Task: estimate the optB88-vdW result for HfSi₂N₄ (space group No. 11).
Answer: cell volume per atom 12.4 Å3/atom

Q: What does SevenNet-0 (machine-learned potential) give for B2 TiCu (space group Pm-3m) (started as P4/mmm)?
A: The cell volume per atom is 14.6 Å3/atom.
When TiCu (P4/mmm) is measured, the volume is 14.08 Å³/atom (diffraction).

Task: estimate the PET-OMat-S (machine-learned potential) result for TaC (space group No. 156).
Answer: cell volume per atom 14.2 Å3/atom
Experimentally, TaC (Fm-3m) has a volume of 11.04 Å³/atom (diffraction).

Task: estimate the PBE result for CrTiCN (space group No. 47) (under biaxial strain of -1.2% in the (001) plane).
Answer: cell volume per atom 9.2 Å3/atom

Q: What does PET-OMAD-S (machine-learned potential) give for ordered GaTe₀.₅S₀.₅ (space group No. 166)?
A: The cell volume per atom is 21.0 Å3/atom.

Task: estimate the PBE result for HfTlAlP₂ (space group No. 115).
Answer: cell volume per atom 26.4 Å3/atom

Q: What does r2SCAN give for Pb₃ZrNb₂O₉ (space group No. 99)?
A: The cell volume per atom is 13.9 Å3/atom.

Task: estimate the PBE result for Ba2LaRuO6 (space group P-1) (at 5 GPa).
Answer: cell volume per atom 15.4 Å3/atom
In experiments on Ba2LaRuO6 (P-1) at ambient pressure, the volume is 15.59 Å³/atom (diffraction).

Q: What does revTPSS give for CdMgSSe (space group P3m1) (-0.75% biaxial strain in the (0001) plane)?
A: The cell volume per atom is 25.9 Å3/atom.

Q: What does PET-MAD-S 1.6 (machine-learned potential) give for cinnabar-type HgTe (under biaxial strain of +2.25% in the (0001) plane)?
A: The cell volume per atom is 34.3 Å3/atom.
When unstrained HgTe (F-43m) is measured, the volume is 33.70 Å³/atom (diffraction).

Task: estimate the r2SCAN result for TiN.
Answer: cell volume per atom 9.5 Å3/atom
In experiments on it, the volume is 9.51 Å³/atom (diffraction).

Task: estimate the MACE-MPA-0 (machine-learned potential) result for CoFe (space group P-3m1) (-0.5% biaxial strain in the (10-10) plane).
Answer: cell volume per atom 11.8 Å3/atom
As measured, unstrained CoFe (Pm-3m) has a volume of 11.66 Å³/atom (diffraction).

Task: estimate the PBEsol result for ZnSnAl₄O₈ (space group No. 12) (under biaxial strain of -0.75% in the (001) plane).
Answer: cell volume per atom 10.5 Å3/atom

Task: estimate the PBEsol result for gamma-Si3N4 (space group Fd-3m) (+1.5% biaxial strain in the (001) plane).
Answer: cell volume per atom 8.4 Å3/atom
In experiments on unstrained Si3N4 (P63/m), the volume is 10.42 Å³/atom (diffraction).

Task: estimate the CHGNet 0.3.0 (machine-learned potential) result for SrMnF4 (space group I4/mcm).
Answer: cell volume per atom 15.3 Å3/atom

Task: estimate the PBEsol result for Cs₄Au₆S₅ (space group No. 157) ([0001] axis strained uniaxially by +1.5%).
Answer: cell volume per atom 32.4 Å3/atom
In experiments on unstrained Cs4Au6S5 (P31m), the volume is 32.04 Å³/atom (diffraction).

Task: estimate the r2SCAN result for La₂RhIn₈ (space group No. 123).
Answer: cell volume per atom 25.3 Å3/atom
As measured, La2RhIn8 (P4/mmm) has a volume of 24.77 Å³/atom (293 K, diffraction).

Task: estimate the LDA result for Sn3CdO4 (space group C2/m) (remark: doubtful: it relaxed to a cell whose proportions differ from the given one's by over 8%).
Answer: cell volume per atom 15.8 Å3/atom

Task: estimate the PBE+D3(BJ) result for TiSSe (space group No. 164) ([11̄00] axis strained uniaxially by +1%).
Answer: cell volume per atom 19.3 Å3/atom

Task: estimate the PBEsol result for millerite (NiS) (space group No. 160) (under biaxial strain of -2% in the (0001) plane).
Answer: cell volume per atom 12.9 Å3/atom
In experiments on unstrained NiS (R3m), the volume is 13.96 Å³/atom (diffraction).

Task: estimate the PBEsol result for La₃FeAl₂O₉ (space group No. 123) (under biaxial strain of -3.6% in the (001) plane).
Answer: cell volume per atom 10.3 Å3/atom

Task: estimate the LDA result for HfSiO₄ (space group No. 109).
Answer: cell volume per atom 9.9 Å3/atom
In experiments on HfSiO4 (I41/amd), the volume is 10.73 Å³/atom (diffraction).

Q: What does PBE give for CdZnGe (space group No. 187) (under 8 GPa pressure)?
A: The cell volume per atom is 17.6 Å3/atom.

Q: What does PBEsol give for AgCuPdSn (space group No. 25)?
A: The cell volume per atom is 16.0 Å3/atom.